{"compound": "Na4SeTl", "space_group": "Cmcm", "method": "PBE", "magnetization M [μB/atom]": 0.00}
{"compound": "HHf2Ir3Zr3", "space_group": "P6_3/mcm", "method": "r2SCAN", "enthalpy of formation [eV/atom]": -0.83}
{"compound": "S3SbTl3", "space_group": "R3m", "method": "r2SCAN", "density [g cm⁻³]": 6.80, "energy above the convex hull of competing phases [meV/atom]": 56, "cohesive energy of the solid [eV/atom]": 2.89}
{"compound": "As3KMg4", "space_group": "P4/mmm", "method": "r2SCAN+rVV10", "magnetization M [μB/atom]": 0.00}
{"compound": "ReSSe", "space_group": "F-43m", "method": "HSE06", "computed smallest direct band-gap energy Eg,dir [eV]": 1.64, "measured": "ReSSe (alloy, P-1): optical gap 1.39 eV (exciton peak in optical absorption)"}
{"compound": "BaCaNb4O8", "space_group": "Pma2", "method": "r2SCAN", "volume per atom [Å^3/atom]": 13.4}
{"compound": "B2 ScCd", "space_group": "Pm-3m", "method": "r2SCAN", "enthalpy of formation [eV/atom]": -0.33}
{"compound": "Al2GeN4Zn", "space_group": "Pmn2_1", "system": "element: Ge", "method": "r2SCAN+rVV10, harmonic", "min. optical phonon freq. at Γ (DFT-r2SCAN, neg. if imag.) [cm-1]": 140, "highest Γ-point phonon frequency without LO-TO splitting (r2SCAN) [cm-1]": 797, "r2SCAN frequency of the softest cell-doubling mode (imaginary shown as negative) [cm-1]": 117, "largest-magnitude imaginary frequency in the r2SCAN phonon spectrum (shown as negative, 0 if none) [cm-1]": 0, "highest frequency in the r²SCAN phonon dispersion [cm-1]": 873, "first moment of the normalized r2SCAN phonon density of states [cm-1]": 476}
{"compound": "MoReSi4", "space_group": "P4/mmm", "method": "r2SCAN", "maximum zone-center phonon frequency without the nonanalytic correction [cm-1]": 433, "lowest optical phonon frequency [cm-1]": 143, "root-mean-square vibrational frequency [cm-1]": 276}
{"compound": "AlCoNd2O6", "space_group": "R-3", "method": "r2SCAN+U", "remark": "4f moments left out", "magnetization M [μB/atom]": 0.00}
{"compound": "ScBeSi", "space_group": "P-6m2", "method": "PBE", "volume per atom [Å^3/atom]": 15.1}
{"compound": "ClLa", "space_group": "P6_3/mmc", "method": "r2SCAN+rVV10", "enthalpy of formation [eV/atom]": -1.96}
{"compound": "AgBiP2S6", "space_group": "R3", "method": "HSE06 with spin-orbit coupling", "spin splitting at the bottom of the conduction band with the HSE06 hybrid functional [meV]": 448, "HSE06 band gap including spin-orbit coupling [eV]": 2.28, "VB-edge spin splitting Δv from HSE06 [meV]": 25, "offset of the smallest direct gap above the band gap from the HSE06 hybrid functional with spin-orbit interaction [eV]": 0.26, "HSE06 VBM valley splitting [meV]": 25, "measured": "AgBiP2S6 (P-1): band gap 1.7 eV (powder, 295 K, diffuse reflectance)"}
{"compound": "CdP2S6Zn", "space_group": "R3", "method": "r2SCAN+rVV10", "vertical energy spacing from the valence band edge to the next band below [eV]": 0.59, "min[E_CB2(k) − E_CB1(k)] for k near the CBM [eV]": 1.11, "smallest separation ΔE_min to the next band for near-edge hole states [eV]": 0.19}
{"compound": "wolframite-type MgWO4", "space_group": "P2/c", "method": "HSE06", "computed smallest direct band-gap energy Eg,dir [eV]": 4.94, "measured": "band gap 4.06 eV (wolframite, monoclinic)"}
{"compound": "AlO4Ta", "space_group": "C2/m", "method": "r2SCAN+rVV10", "magnetization M [μB/atom]": 0.00}